{"compound": "Mn2CSb", "space_group": "P63/mmc", "method": "rev-vdW-DF2", "density of states within about 0.2 eV of the Fermi level [states/eV per atom]": 0.748, "spin polarisation near the Fermi level [%]": -26.91, "largest spin moment on one atom [μB]": 2.160}
{"compound": "ordered Hg0.2Zn0.8Se0.8Te0.2", "space_group": "R3m", "method": "r²SCAN", "density [g/cm³]": 6.001, "mean distance to the nearest neighbour [Å]": 2.497, "lattice constant a [Å]": 4.116, "lattice constant c [Å]": 51.25, "mean distance from the Hg site to its 4 nearest neighbours [Å]": 2.729}
{"compound": "Y4Ir7Pb6", "space_group": "Im-3m", "method": "PET-OMAD-S (machine-learned potential)", "bulk modulus [GPa]": 133}
{"compound": "ordered Zn0.4Hg0.6Te", "space_group": "I-4m2", "method": "Stillinger-Weber (force field)", "volume [Å³/atom]": 31.5}
{"compound": "Ba4ZrSn2RuO12", "space_group": "R-3m", "method": "HSE06", "net moment [μB/atom]": 0.10}
{"compound": "YF3", "space_group": "Pmmn", "method": "PBE0-1/3", "calculated smallest direct gap [eV]": 11.05}
{"compound": "SiO2", "space_group": "P1", "system": "uniaxial strain ∥ [100]: -1%", "method": "PBEsol", "remark": "doubtful: it relaxed to a cell whose proportions differ from the given one's by over 8%", "hole mass (harmonic mean over directions) [m_e]": 4.725, "energy relative to the unstrained cell [meV/atom]": 0.585, "uniaxial stress, positive in tension [GPa]": -1.022}
{"compound": "LiTaTe2", "space_group": "P63/mmc", "method": "r²SCAN", "hole mass (harmonic mean over directions) [m_e]": 0.793, "shear modulus (Hill average) [GPa]": 36.57, "Young's modulus (Hill average) [GPa]": 90.07, "elastic constant C11 [GPa]": 119.0, "elastic constant C12 [GPa]": 30.43}
{"compound": "Hf4C3O", "space_group": "Cmmm", "method": "r²SCAN", "energy of formation [eV/atom]": -1.64}
{"compound": "BaHfSb2O8", "space_group": "C2/m", "system": "under biaxial strain of -1.5% in the (001) plane", "method": "LMBJ", "remark": "doubtful", "hole mass (harmonic mean over directions) [m_e]": 5.138}
{"compound": "L12 FePt3", "space_group": "Pm-3m", "system": "at 10 gigapascals", "method": "MACE-MPA-0 (machine-learned potential)", "remark": "not the ground state", "volume [Å³/atom]": 14.4, "lab value": "FePt3 (Pm-3m) at ambient pressure: volume = 14.42 Å³/atom (diffraction)"}
{"compound": "D019 Ti3Sn", "system": "ε_biax = +2% in the (0001) plane, all other strains zero", "method": "TASK", "calculated band gap [eV]": 0.00}